DFT results

| compound | space group | system | theory | atomic volume [Å^3/atom] | observed |
|---|---|---|---|---|---|
| tetragonal HgCd2MgSe4 | #121 | +1.2% biaxial strain in the (001) plane | DFT (r2SCAN) | 28.5 | - |
| Zn5S2Se3 | Imm2 | - | SOGGA | 20.9 | - |
| InCrO2 | R-3m | - | DFT (r2SCAN) | 12.7 | - |
| triclinic AlSnInSc | #2 | - | HISS | 21.2 | - |
| In5PAs4 | I-4 | - | GFN1-xTB (tight binding) | 27.8 | - |
| trigonal HgCdTe2 | #156 | - | PET-OMAD-S (machine-learned potential) | 34.4 | - |
| tetragonal Zn2AgZr3 | #123 | -1.6% biaxial strain in the (001) plane | hybrid DFT (HSE06) | 18.9 | - |
| δ-AuSn | P63/mmc | +3% uniaxial strain along [1-100] | DFT-PBEsol | 22.7 | unstrained AuSn (P63/mmc): volume 22.35 Å³/atom (diffraction) |
| rhombohedral SnZn2Pb4Te7 | #160 | - | MACE-MPA-0 (machine-learned potential) | 32.9 | - |
| tetragonal RbCsF2 | #123 | - | PET-MAD-S 1.6+D3(BJ) (machine-learned potential) | 21.4 | - |
| monoclinic YIn3Sb2S6 | #8 | - | hybrid DFT (HSE06) | 27.2 | - |
| Hg8SeTe7 | P3m1 | - | r2SCAN+rVV10 | 34.1 | - |
| rhombohedral CoLaH6 | #166 | - | GAM | 8.9 | - |
| orthorhombic Fe4Y2Si3Ge | #38 | - | PET-OMat-S (machine-learned potential) | 15.2 | - |
| tetragonal RhZrMg | #129 | - | HSEsol | 17.7 | - |
| cubic MoTa3 | #225 | - | rev-vdW-DF2 | 17.3 | - |
| tetragonal AlGa3P4 | #115 | +0.75% biaxial strain in the (001) plane | BEEF-vdW | 21.1 | - |
| rhombohedral Zn4CdSeTe4 | #160 | - | HISS | 28.5 | - |
| Sn2CAs4 | Aea2 | - | vdW-DF2 | 32.6 | - |
| Sc2ZrGaN | P4/mmm | - | DFT (r2SCAN) | 16.9 | - |
| orthorhombic MoW2V2Ta | #38 | - | hybrid DFT (HSE06) | 15.2 | - |
| BeSiSb2 | I-42d | - | r2SCAN+SOC | 24.6 | - |
| orthorhombic GeSi9 | #44 | - | PET-OMAD-S (machine-learned potential) | 20.3 | - |
| tetragonal HgCdMg2Se4 | #82 | - | HISS+SOC | 27.3 | - |